TM run on SnCu2Sb [P-6m2] finished: average volume per atom = 18.4 A^3/atom
HSE06 hybrid DFT run on Au [Fm-3m], -1.5% biaxial strain in the (111) plane finished: average volume per atom = 17.4 A^3/atom [measured: unstrained Au (Fm-3m): volume = 16.88 Å³/atom (293 K, diffraction)]
DFT (PBEsol) run on Ga5PAs2Sb2 [Imm2] finished: average volume per atom = 24.3 A^3/atom
PET-OMAD-S (machine-learned potential) run on Ru2La2GeSi [P4mm], P = 6 GPa finished: average volume per atom = 19.7 A^3/atom
PET-MAD-S 1.6 (machine-learned potential) run on Au2Te2Se [C2/m] finished: average volume per atom = 23.9 A^3/atom
HSE06 hybrid DFT run on Ag4V [Fmmm] finished: average volume per atom = 16.6 A^3/atom
HISS run on InCo [Pm-3m] (remark: doubtful) finished: average volume per atom = 17.7 A^3/atom
DFT (PBEsol) run on Mg2CdZnSeS3 [Cm] finished: average volume per atom = 23.0 A^3/atom
rVV10 run on PdO2F2 [P-1] finished: average volume per atom = 13.0 A^3/atom
OFR2 run on ditantalum silicide (Ta2Si) [I4/mcm], ε_biax = +2.4% in the (110) plane finished: average volume per atom = 16.3 A^3/atom
PET-OMAD-S (machine-learned potential) run on ordered Al0.5Ga0.5N [Cm] finished: average volume per atom = 10.9 A^3/atom
GAM run on Na3HCl2 [P-3m1] finished: average volume per atom = 20.9 A^3/atom
HSEsol run on ordered Ta0.5Nb0.5 [P21/m] finished: average volume per atom = 17.6 A^3/atom
PBEsol+D3(BJ) run on Au3Ba2Ge [Pmm2] (remark: doubtful: it relaxed to a cell whose proportions differ from the given one's by over 8%) finished: average volume per atom = 25.2 A^3/atom
LAK run on Al3GaAs3Sb [Amm2] finished: average volume per atom = 25.4 A^3/atom
SevenNet-l3i5 (machine-learned potential) run on ordered Mg0.5Zn0.5Se [R-3m], ε_biax = -2.4% in the (10-10) plane finished: average volume per atom = 20.1 A^3/atom
MACE-MPA-0 (machine-learned potential) run on wolfram (W) [Pm-3n], ε_biax = +1.2% in the (110) plane finished: average volume per atom = 16.3 A^3/atom [measured: unstrained W (Pm-3n): volume = 16.42 Å³/atom (diffraction)]
r2SCAN meta-GGA run on SnHgAgCuSe2Te2 [C2], ε_biax = +0.8% in the (010) plane finished: average volume per atom = 29.3 A^3/atom
DFT (PBEsol) run on Zn2IrSr [Cm] finished: average volume per atom = 21.6 A^3/atom
PET-OMat-S (machine-learned potential) run on B3 beryllium monosulfide, [001] axis strained uniaxially by -1% finished: average volume per atom = 14.4 A^3/atom
r2SCAN+D4 run on AlLa2SrC [P4/mmm] finished: average volume per atom = 28.7 A^3/atom
r2SCAN+D3(BJ)-ATM run on CuAu-ordered copper indium ditelluride [P-4m2] finished: average volume per atom = 29.9 A^3/atom [measured: CuInTe2 (I-42d): volume = 29.33 Å³/atom (diffraction)]
DFT (PBEsol) run on Sc2Y2Se3S [Pm] finished: average volume per atom = 20.8 A^3/atom
HSE06 hybrid DFT run on NbLaS4 [C2/c] finished: average volume per atom = 23.4 A^3/atom